PBE+U predicts that monoclinic CaVPbO5 (#12) has a lattice constant a of 12.49 Å, a lattice constant b of 5.703 Å, a lattice constant c of 6.748 Å and a β of the conventional cell of 107.6 °.

DFT (PBEsol) gives monoclinic VW4Ge3Si7 (#8) ((100) plane strained biaxially by -2.4%) a lattice constant a of 20.03 Å, a lattice constant b of 4.443 Å, a lattice constant c of 4.454 Å, a density of 10.12 g/cm³, a mean distance to the nearest neighbour of 2.550 Å and a shortest distance from W to its first shell of neighbours of 2.559 Å.

DFT (PBEsol) predicts that monoclinic Ta2Nb5N7 (#12) has a lattice constant a of 10.24 Å, a lattice constant b of 3.074 Å, a lattice constant c of 9.414 Å, a density of 10.43 g/cm³, a mean distance to the nearest neighbour of 2.165 Å and a β of the conventional cell of 96.32 °.

r2SCAN meta-GGA predicts that orthorhombic CsCu2Cl3 (#63) ((001) plane strained biaxially by +3%) has a lattice constant a of 10.11 Å, a lattice constant b of 12.58 Å, a lattice constant c of 5.143 Å, a density of 3.722 g/cm³, a mean distance to the nearest neighbour of 2.522 Å and a shortest distance from Cs to its first shell of neighbours of 3.548 Å. In experiments on CsCu2Cl3 (Cmcm), a = 9.49, b = 11.88, c = 5.61 Å (diffraction, on the paper's own axes).